hybrid DFT (HSE06) gives sulfur-site chlorine (site 2 of 2) in 4H-zinc sulphide (under +2.4% of biaxial strain in the (0001) plane, 25% Cl) a calculated width of the largest electronic gap close to EF of 1.447 eV and a calculated energy of the lowest unoccupied state relative to the highest occupied state of 0.000 eV. Experiment gives undoped ZnS (4H, P63mc) a band gap of 3.85 eV.
r²SCAN+rVV10 predicts that a neutral tellurium vacancy (site 4 of 4) in orthorhombic WMo3Te8 (space group Imm2) (24-atom cell) has a calculated width of the largest electronic gap close to EF of 0.311 eV and a calculated energy of the lowest unoccupied state relative to the highest occupied state of 0.311 eV.
GFN1-xTB (tight binding) predicts that B substituting for C (site 3 of 5) in SnSi4C5 (space group R3m) (1 in 20) has a calculated width of the largest electronic gap close to EF of 1.889 eV and a calculated energy of the lowest unoccupied state relative to the highest occupied state of 0.000 eV.
DFT-PBE predicts that triclinic GaAl2AsSb2 (space group P1) has a calculated width of the largest electronic gap close to EF of 0.209 eV and a calculated energy of the lowest unoccupied state relative to the highest occupied state of 0.209 eV.
r²SCAN+rVV10 gives Bi3SbSe3Te3 (space group P1) a calculated width of the largest electronic gap close to EF of 0.408 eV and a calculated energy of the lowest unoccupied state relative to the highest occupied state of 0.408 eV.
HSE06@PBE predicts that iodine-site tellurium in orthorhombic Ba2OI2 (space group Ibam) (12.5% Te) has a calculated width of the largest electronic gap close to EF of 2.211 eV, a calculated energy of the lowest unoccupied state relative to the highest occupied state of 1.277 eV, a total spin moment per cell of 1 μ_B and a highest spin moment of any atom of 0.286 μ_B.
hybrid DFT (HSE06) predicts that 2H-molybdenum disulphide (space group P6_3/mmc) (under +3.6% of biaxial strain in the (0001) plane) has a calculated width of the largest electronic gap close to EF of 0.928 eV and a calculated energy of the lowest unoccupied state relative to the highest occupied state of 0.928 eV.
LAK gives Ag substituting for Na in rock-salt NaF (space group Fm-3m) (1 in 16) a calculated width of the largest electronic gap close to EF of 3.723 eV and a calculated energy of the lowest unoccupied state relative to the highest occupied state of 3.723 eV. In experiments on undoped NaF (Fm-3m), the band gap is 11.5 eV.
PBE0+D3(BJ) gives LiF (space group Fm-3m) a calculated width of the largest electronic gap close to EF of 12.30 eV and a calculated energy of the lowest unoccupied state relative to the highest occupied state of 12.30 eV. Experimentally, it has a band gap of 13.6 eV (direct).
GFN1-xTB (tight binding) gives germanium-site antimony in rhombohedral GeSi3 (space group R3m) (under +1.5% of biaxial strain in the (0001) plane ({111} on the underlying cubic axes), 1 in 7) a calculated width of the largest electronic gap close to EF of 0.213 eV and a calculated energy of the lowest unoccupied state relative to the highest occupied state of 0.000 eV.
HSE06@PBE predicts that Ge3N4 (space group I-43d) has a calculated width of the largest electronic gap close to EF of 3.318 eV and a calculated energy of the lowest unoccupied state relative to the highest occupied state of 3.318 eV.
HSE06@PBE predicts that zinc-site magnesium (next to 3 S and 1 Se) in rhombohedral Zn2SSe (space group R3m) (1 in 14) has a calculated width of the largest electronic gap close to EF of 2.617 eV and a calculated energy of the lowest unoccupied state relative to the highest occupied state of 2.617 eV.